Calculated properties

| Compound | Space group | Case | Functional | Remark | Average volume per atom [Å3/atom] | expt. |
|---|---|---|---|---|---|---|
| beta-lead dioxide | P42/mnm, #136 | -1.5% axial strain in the [100] direction | SOGGA | doubtful: the cells may differ in a second way, such as a distortion that only some of them made, so their differences needn't come from the stated change | 14.0 | unstrained PbO2 (P42/mnm): volume 13.87 Å³/atom (diffraction) |
| silver indium telluride (AgInTe2) | I-42m, #121 | (110)-plane biaxial strain: -1% | PET-MAD-S 1.6 (machine-learned potential) | - | 33.7 | unstrained AgInTe2 (I-42d): volume 33.02 Å³/atom (diffraction) |
| CdHgZn3S3Te2 | Cm, #8 | - | r2SCAN | - | 25.1 | - |
| Ti2N | Pmmn | - | PBEsol | - | 12.2 | Ti2N (I41/amd): volume 12.58 Å³/atom (diffraction) |
| NaZn2AlO4 | I-42m, #121 | - | r2SCAN | - | 11.8 | - |
| Al7P5Sb2 | R3m, #160 | - | r2SCAN | - | 22.9 | - |
| ordered Mg0.5Hg0.5Te | P3m1, #156 | - | r2SCAN | - | 34.7 | - |
| Al2PtPd | P4/mmm | - | MACE-MPA-0 (machine-learned potential) | - | 14.5 | - |
| LuScAs2O8 | I-4m2, #119 | - | LDA | - | 11.8 | - |
| Mn2FeSi3 | Cmmm, #65 | - | PBEsol | - | 13.1 | - |
| PbHg2ZnTeS3 | Pmm2, #25 | - | PET-MAD-S 1.6+D3(BJ) (machine-learned potential) | - | 28.1 | - |
| Sr2Hf3S8 | C2/m, #12 | pressurized to 4 GPa | r2SCAN | - | 24.0 | - |
| copper tantalum nitride (CuTaN2) | I41/amd, #141 | - | PBEsol | - | 10.9 | CuTaN2 (R-3m): volume 12.38 Å³/atom (293 K, diffraction) |
| ordered Mg0.6Zn0.4Te | I-4m2, #119 | +0.75% axial strain in the [001] direction | LDA | - | 30.7 | - |
| rhombohedral molybdenum disulfide | - | -1% axial strain in the [1-100] direction | GFN1-xTB (tight binding) | doubtful: it relaxed to a cell whose proportions differ from the given one's by over 8% | 17.7 | unstrained MoS2 (R3m): volume 17.61 Å³/atom (diffraction) |
| LaRhSn3 | I4mm, #107 | - | revTPSS | - | 24.5 | - |